[SevenNet-l3i5 (machine-learned potential)] MnFeCo3Ni3 (space group P4mm) (remark: without LO-TO splitting): ω_max(Γ) = 257 1/cm
[DFT (PBEsol)] CsCl-type CsH (remark: without LO-TO splitting): ω_max(Γ) = 366 1/cm
[PET-OMat-S (machine-learned potential)] monoclinic Nb3V2N5 (niobium vanadium nitride) (space group C2/m, No. 12) (remark: not the ground state; without LO-TO splitting): ω_max(Γ) = 577 1/cm
[DFT (PBEsol)] tetragonal CsO2 (space group I4/mmm, No. 139), +2% isotropic strain within the (001) plane (remark: without LO-TO splitting): ω_max(Γ) = 1191 1/cm [lab value: unstrained CsO2 (I4/mmm): highest zone-centre phonon 1136 cm⁻¹ (single crystal, Raman)]
[DFT (PBEsol)] tetragonal Bi2O2Se (space group I4/mmm, No. 139) (remark: without LO-TO splitting): ω_max(Γ) = 433 1/cm
[DFT-LDA] tetragonal RbNaPb2I6 (rubidium sodium lead iodide) (space group P4/mmm, No. 123) (remark: without LO-TO splitting): ω_max(Γ) = 130 1/cm
[DFT (PBEsol)] tetragonal Sr2PbTiO6 (strontium lead titanium oxide) (space group P4/mmm, No. 123) (remark: without LO-TO splitting): ω_max(Γ) = 773 1/cm
[SevenNet-l3i5 (machine-learned potential)] La2TiRuO6 (space group P4/mmm) (remark: without LO-TO splitting): ω_max(Γ) = 738 1/cm
[DFT (PBEsol)] cubic Cd4Se3S (space group P-43m, No. 215) (remark: without LO-TO splitting): ω_max(Γ) = 258 1/cm
[PET-OMat-S (machine-learned potential)] monoclinic HfVO4 (hafnium vanadium oxide) (space group P2_1, No. 4) (remark: without LO-TO splitting): ω_max(Γ) = 767 1/cm
[SevenNet-l3i5 (machine-learned potential)] monoclinic Ti4NbN5 (titanium niobium nitride) (space group C2/m, No. 12) (remark: without LO-TO splitting): ω_max(Γ) = 581 1/cm
[DFT (PBEsol)] orthorhombic AlGaPAs (space group Pmc2_1, No. 26) (remark: without LO-TO splitting): ω_max(Γ) = 430 1/cm
[SevenNet-l3i5 (machine-learned potential)] orthorhombic MnFe2Co8Ni intermetallic (space group Cmm2, No. 35) (remark: without LO-TO splitting): ω_max(Γ) = 277 1/cm
[PET-OMat-S (machine-learned potential)] orthorhombic Pb2Zn2TeSe3 (space group Fmm2, No. 42) (remark: without LO-TO splitting): ω_max(Γ) = 178 1/cm
[RPBE] tetragonal YInN2 (yttrium indium nitride) (space group P4/mmm, No. 123) (remark: without LO-TO splitting): ω_max(Γ) = 439 1/cm
[MACE-MPA-0 (machine-learned potential)] rhombohedral MgBi2HfO6 (magnesium bismuth hafnium oxide) (space group R3, No. 146) (remark: without LO-TO splitting): ω_max(Γ) = 650 1/cm
[DFT-LDA] trigonal Ge3C (space group P3m1, No. 156) (remark: without LO-TO splitting): ω_max(Γ) = 675 1/cm
[MACE-MPA-0 (machine-learned potential)] rhombohedral LaScAl2O6 (lanthanum scandium aluminum oxide) (space group R32, No. 155) (remark: without LO-TO splitting): ω_max(Γ) = 737 1/cm
[PET-OMat-S (machine-learned potential)] rhombohedral TaZrC2 (tantalum zirconium carbide) (space group R-3m, No. 166), at the lattice parameters of TaNbC2 (remark: without LO-TO splitting): ω_max(Γ) = 729 1/cm
[DFT (PBE)] MgCd3S2Te2 (space group P3m1) (remark: without LO-TO splitting): ω_max(Γ) = 337 1/cm
[DFT (r2SCAN)] tetragonal MgZnO2 (magnesium zinc oxide) (space group P-4m2, No. 115), -0.75% isotropic strain within the (001) plane (remark: without LO-TO splitting): ω_max(Γ) = 547 1/cm
[DFT (PBE)] rhombohedral CsO3Cl (space group R3m, No. 160), -1.5% isotropic strain within the (11-20) plane (remark: without LO-TO splitting): ω_max(Γ) = 879 1/cm
[DFT (PBE)] SrPbSn2O6 (space group I-42m) (remark: without LO-TO splitting): ω_max(Γ) = 697 1/cm
[GFN1-xTB (tight binding)] 4H-SiC, -0.8% strain applied along the [0001] axis (remark: without LO-TO splitting): ω_max(Γ) = 771 1/cm [lab value: unstrained SiC (3C (zinc blende), F-43m): highest zone-centre phonon 797.5 cm⁻¹ (292 K, FTIR reflectance)]
[PBE+D3(BJ)] monoclinic InS (indium sulfide) (space group C2/m, No. 12) (remark: without LO-TO splitting): ω_max(Γ) = 290 1/cm [lab value: InS (Pnnm): highest zone-centre phonon 317.6 cm⁻¹ (single crystal, 300 K, Raman scattering)]
[PET-OMat-S (machine-learned potential)] B2 NiZn (remark: without LO-TO splitting): ω_max(Γ) = 238 1/cm
[PET-OMat-S (machine-learned potential)] Pd2GeSi (space group Cm) (remark: without LO-TO splitting): ω_max(Γ) = 340 1/cm
[SevenNet-l3i5 (machine-learned potential)] tetragonal Ba2SnPbO6 (barium tin lead oxide) (space group I4/m, No. 87) (remark: without LO-TO splitting): ω_max(Γ) = 623 1/cm
[DFT (PBE)] CrZrN2 (space group P4/mmm) (remark: without LO-TO splitting): ω_max(Γ) = 541 1/cm
[PET-OMat-S (machine-learned potential)] trigonal GaB2N2Sb (space group P3m1, No. 156) (remark: without LO-TO splitting): ω_max(Γ) = 936 1/cm
[MACE-MPA-0+D3(BJ) (machine-learned potential)] trigonal TiSnS4 (titanium tin sulfide) (space group P-3m1, No. 164) (remark: without LO-TO splitting): ω_max(Γ) = 361 1/cm
[MACE-MPA-0 (machine-learned potential)] MoNi2Al (space group Fm-3m) (remark: without LO-TO splitting): ω_max(Γ) = 265 1/cm